First-principles data

| Formula | Space group | Case | Theory | Remark | Conduction band minimum below the vacuum level [eV] | observed |
|---|---|---|---|---|---|---|
| vanadium mononitride(110) surface | I4_1md, #109 | 4.7 Å slab | MVS | - | 3.1 | - |
| PbZnSeTe | - | sheet | HSE06 | doubtful | 4.1 | - |
| Lu2ZrO5(110) surface | Cmcm, #63 | 7.6 Å slab | r2SCAN | - | 1.7 | - |
| antimony(III) selenide(010) surface | P2_1/m, #11 | 6.0 Å slab | LDA | - | 4.9 | Sb2Se3 (Pnma): electron affinity = 4.15 eV |
| aluminum nitride(110) surface | P4_2/mnm, #136 | 5.6 Å slab | PBEsol | - | 4.3 | AlN (phase not stated): electron affinity = 1.9 eV (clean surface, approximate) |
| LaAuO3(100) surface | P2_1/m, #11 | 11.4 Å slab | PBEsol | - | 2.6 | - |
| ordered Hf0.8Zr0.2Se2 | C2/m, #12 | sheet, layer count 1 | TM | - | 5.0 | - |
| BeCN2 | I-4m2 | (100) surface, 11.8 Å film | WC | - | 2.2 | - |
| chromium disulfide | R3m, #160 | sheet, layer count 1 | LDA | - | 5.0 | - |
| hafnium germanate(100) surface | P-42_1m, #113 | 11.6 Å slab | PBEsol | - | 4.9 | - |
| ordered GaTe0.5Se0.5 | - | neutral Se monovacancy (VSe) in a sheet, calculated in a cell of 32 atoms | HSE06 | - | 4.4 | - |
| MoTe2 | P-6m2 | sheet, 1 layer | rVV10 | - | 4.0 | MoTe2 (P63/mmc): electron affinity = 4.14 eV (film, 5.6 nm, UPS valence edge combined with the Tauc gap) |
| TlCdF2Br | P4mm, #99 | sheet, layer count 1 | EV93 | doubtful | 1.5 | - |
| ordered Hg0.5Zn0.5Se(010) surface | Cm, #8 | 4.1 Å slab | r2SCAN+rVV10 | - | 3.9 | - |
| ordered PbSnSe0.5Te1.5(010) surface | C2/m, #12 | 8.9 Å slab | PBEsol | - | 3.9 | - |
| ordered Ga0.25Al0.75P0.5As0.5(11-20) surface | P3m1, #156 | 7.9 Å slab | r2SCAN+rVV10 | - | 3.8 | - |
| ordered Si1.5Ge0.5C(100) surface | Pmn2_1, #31 | 9.3 Å slab | HSE06 | - | 4.6 | - |
| Sc3MoN4(010) surface | P2/c, #13 | 12.4 Å slab | r2SCAN | - | 2.0 | - |
| Cs2SbOF5(100) surface | I4mm, #107 | 6.3 Å slab | r2SCAN+D3(BJ) | - | 2.1 | - |
| TaGaOCl4 | - | Br-on-Cl substitution (BrCl) in a sheet, 1 out of 16 | HSE06 | - | 4.7 | - |
| RbAuSeS2(001) surface | C2/c, #15 | 13.7 Å slab | LDA | - | 3.3 | - |
| CaP4(010) surface | P2_1/c, #14 | 10.3 Å slab | HISS | - | 3.4 | - |
| ordered Cd0.6Zn0.4S(100) surface | Imm2, #44 | 7.9 Å slab | LDA | - | 4.1 | - |
| lead monoxide | Pnma, #62 | sheet, layer count 1 | BEEF-vdW | - | 2.4 | - |